{"compound": "CaZnOSe", "space_group": "P63mc", "method": "r2SCAN with independent particles and HSE06's gap, where absorption reaches 1 per μm", "photon energy at which the absorption coefficient reaches 1 μm⁻¹ [eV]": 3.28}
{"compound": "AgNO2", "space_group": "Imm2", "method": "r2SCAN+rVV10", "magnetic moment per atom [μB per atom]": 0.0}
{"compound": "Th3P2N2", "space_group": "R-3m", "method": "HSE06 hybrid DFT", "theoretical E_g^dir [eV]": 1.81}
{"compound": "CaZrH4", "space_group": "P4/mmm", "method": "r2SCAN meta-GGA", "formation enthalpy [eV atom⁻¹]": -0.6}
{"compound": "Co3SnN", "space_group": "Pm-3m", "method": "r2SCAN meta-GGA", "root-mean-square Fermi speed ⟨v_F²⟩^(1/2) [10⁵ m/s]": 2.71, "ω_p↑² − ω_p↓² (↑ majority spin, ↓ minority spin) [eV²]": 3.2}
{"compound": "LiNiP", "space_group": "P4/nmm", "method": "r2SCAN meta-GGA", "magnetic moment per atom [μB per atom]": 0.0}
{"compound": "C15 CaIr2", "space_group": "Fd-3m", "method": "r2SCAN meta-GGA", "formation enthalpy [eV atom⁻¹]": -0.5}
{"compound": "Li2TiWO6", "space_group": "R3", "method": "derived from r2SCAN and from harmonic phonons (PBEsol)", "volumetric heat capacity at 298 K (PBEsol, harmonic approximation) [MJ/(m³·K)]": 3.11}
{"compound": "Cs2AuSbCl6", "space_group": "Fm-3m", "method": "r2SCAN+rVV10, averaged at 300 K", "average hole effective mass [mₑ]": 0.31}
{"compound": "ullmannite-type IrSbSe", "system": "temperature: 300", "method": "Boltzmann equation in r2SCAN", "Tr(κ_L)/3 (r2SCAN, T = 300 K) [W/m-K]": 16.2}
{"compound": "Hf2AuBe2", "space_group": "P4/mbm", "system": "element: Au", "method": "PBEsol, harmonic", "Au RMS thermal displacement per Cartesian direction at 298 K from PBEsol [angstrom]": 0.069}
{"compound": "InHSe2", "space_group": "Cmc21", "method": "vdW-DF-cx", "theoretical band gap [eV]": 1.1}
{"compound": "PdPtS2", "space_group": "Pmmm", "method": "r2SCAN meta-GGA", "ρ [g/cm^3]": 8.08, "energy relative to competing phases [meV/atom]": 3, "cohesive energy (E_coh) [eV atom⁻¹]": 4.43}
{"compound": "TlHgF2", "space_group": "C2/m", "method": "HSE06 hybrid DFT", "theoretical E_g^dir [eV]": 3.45}
{"compound": "ZnGaSnP3", "space_group": "Cc", "method": "HSE06 hybrid DFT", "theoretical band gap [eV]": 1.9}
{"compound": "Li2GeSiO4", "space_group": "Cm", "method": "r2SCAN meta-GGA", "formation enthalpy [eV atom⁻¹]": -2.3}
{"compound": "Li2B2O5", "space_group": "C2", "method": "r2SCAN+rVV10", "formation enthalpy [eV atom⁻¹]": -2.2}
{"compound": "Pd2BiTe", "space_group": "P-6m2", "method": "r2SCAN+rVV10", "solar-weighted absorptance of a planar surface [%]": 30, "−Re(ε)/Im(ε) at a wavelength of 633 nm": 0.82, "reflectance (633 nm) [%]": 70}
{"compound": "2H β-GaSe", "method": "HSE06 hybrid DFT", "theoretical band gap [eV]": 1.8, "experiment": "band gap 2.0 eV"}
{"compound": "SrSmNiO4", "space_group": "I4mm", "method": "r2SCAN meta-GGA", "remark": "4f moments left out; the magnetic order is undecided", "site magnetic moment (max.) [Bohr magnetons]": 0.97, "magnetisation μ_0M [T]": 0.13, "magnitude of the spin polarization at the Fermi level [%]": 100, "energy of the lowest non-ferromagnetic order relative to the ferromagnetic state [meV per magnetic atom]": -1}
{"compound": "TlTaBr5Cl3", "space_group": "P1", "method": "r2SCAN meta-GGA", "clamped-ion dielectric permittivity ε(∞)": 4.70}
{"compound": "In(SH)S", "space_group": "R3m", "method": "r2SCAN meta-GGA", "clamped-ion dielectric permittivity ε(∞)": 4.95, "wavenumber of the lowest optical phonon at the Γ point [cm⁻¹]": 145, "highest Γ-point phonon frequency including LO–TO splitting [cm⁻¹]": 2400, "mean polar phonon frequency [cm⁻¹]": 180}
{"compound": "K2BeSiO4", "space_group": "I-4", "method": "r2SCAN meta-GGA", "ρ [g/cm^3]": 2.98, "energy relative to competing phases [meV/atom]": -12, "cohesive energy (E_coh) [eV atom⁻¹]": 5.35}
{"compound": "C15 YPt2", "method": "DFT (PBEsol)", "formation enthalpy [eV atom⁻¹]": -1.1}